Calculated properties

SnGe (C2/m), P = 2 GPa by AM05 => volume 28 Å³ per atom
CrCo4 (I4/m) by MEAM (force field) => shear modulus (Hill average) 65.09 GPa, Young's modulus (Hill average) 175.6 GPa, elastic constant C11 270.3 GPa, elastic constant C12 158.2 GPa, elastic constant C13 154.2 GPa, elastic constant C33 263.9 GPa
Sc6Pd3Li2Ag (Immm) by r²SCAN => formation energy -0.5 eV per atom
MgAs2 (I4122) by B1WC => computed band gap 1.5 eV
Heusler TiPd2In by HSE06 => density of states within about 0.2 eV of the Fermi level 0.674 states/eV per atom, mean Fermi velocity 3.808 10⁵ m/s, shear modulus (Hill average) 36.82 GPa, Young's modulus (Hill average) 102.5 GPa, elastic constant C11 175.7 GPa, elastic constant C12 147.8 GPa
TaW2MoP4 (C2) by SevenNet-0 (machine-learned potential) => lowest optical phonon at the zone centre (negative if imaginary) 50.78 cm⁻¹
Mg3CdO4 (P-6m2), on the lattice of Mg3ZnO4 by CAM-B3LYP => computed band gap 6.5 eV
BaSr5SSe3Te2 (Cm) by HSE06 => computed band gap 2.6 eV
Sn2SiC (P3m1), uniaxially strained by +2% along [0001] by mBEEF => volume 22 Å³ per atom
Mg4Bi2O (I4/mmm) by PBEsol => volume 20 Å³ per atom
CrCuSi2Te6 (R3) by LDA (remark: doubtful: it relaxed to a cell whose proportions differ from the given one's by over 8%) => formation energy 0.1 eV per atom
2H-CuAlO2 (P63/mmc) by rigid-ion Morse (force field) => volume 10 Å³ per atom; vs measured: volume = 9.99 Å³/atom (diffraction)